{"formula": "Mn2CoO6", "sg": "C2/m", "xc": "r2SCAN", "remark": "not the ground state", "maximum site-projected spin moment [Bohr magnetons]": 2.688}
{"formula": "Cs2NaUCl6", "sg": "Fm-3m", "xc": "r2SCAN", "remark": "doubtful: the run may have ended in a false, metastable or unconverged electronic or spin state", "maximum site-projected spin moment [Bohr magnetons]": 2.674}
{"formula": "Rb2RuCl4Br2", "sg": "I4/mmm", "xc": "r2SCAN+SOC", "maximum site-projected spin moment [Bohr magnetons]": 1.502, "largest orbital moment magnitude on any atom [Bohr magnetons]": 0.270}
{"formula": "KGdPdO3", "sg": "C2/m", "xc": "HSEsol", "maximum site-projected spin moment [Bohr magnetons]": 6.923}
{"formula": "Np4SO3", "sg": "Pm-3m", "xc": "HSE06", "maximum site-projected spin moment [Bohr magnetons]": 3.424}
{"formula": "Cd2OS", "sg": "P3m1", "case": "neutral vacancy on the Cd sublattice (next to 3 O and 1 S), 36 atoms/cell", "xc": "LDA", "maximum site-projected spin moment [Bohr magnetons]": 0.000}
{"formula": "ZrCo4P2", "sg": "P4_2/mnm", "case": "(0 0 1) face, slab thickness = 3.5 Å", "xc": "HSE06", "maximum site-projected spin moment [Bohr magnetons]": 1.871}
{"formula": "CdNiF4", "case": "slab model of the (010) surface, ~10 Å thick ({110} of the parent tetragonal lattice)", "xc": "HSEsol", "maximum site-projected spin moment [Bohr magnetons]": 1.790}
{"formula": "Sr2InReO6", "sg": "P2_1/c", "case": "(0 1 0) face, slab thickness = 11.5 Å", "xc": "r2SCAN", "maximum site-projected spin moment [Bohr magnetons]": 1.068}
{"formula": "ZrU3S4Se4", "sg": "Pm", "xc": "HSE06", "maximum site-projected spin moment [Bohr magnetons]": 1.874}
{"formula": "Ti2ZrMoSe8", "sg": "C2/m", "case": "ultrathin sheet, 2 ML", "xc": "HSEsol", "maximum site-projected spin moment [Bohr magnetons]": 1.790}
{"formula": "Co3TeO6", "sg": "R3", "xc": "HSE12s", "remark": "not the ground state", "maximum site-projected spin moment [Bohr magnetons]": 2.725, "experiment": "ordered moment = 2.87 μB (for Co, 1.5 K, neutron powder diffraction)"}
{"formula": "Y2NiF8", "sg": "C2/m", "case": "(1 1 0) face, slab thickness = 5.5 Å", "xc": "r2SCAN+rVV10", "maximum site-projected spin moment [Bohr magnetons]": 1.746}
{"formula": "KH2CoPO5", "sg": "Pmn21", "xc": "rMS-RPBEl", "remark": "doubtful: the run may have ended in a false, metastable or unconverged electronic or spin state", "maximum site-projected spin moment [Bohr magnetons]": 2.681}
{"formula": "Cs8LiNi11S16", "sg": "Amm2", "xc": "BLYP+U", "remark": "doubtful", "maximum site-projected spin moment [Bohr magnetons]": 0.053}
{"formula": "Ag2PbMnCl6", "sg": "R-3", "xc": "r2SCAN", "maximum site-projected spin moment [Bohr magnetons]": 4.569}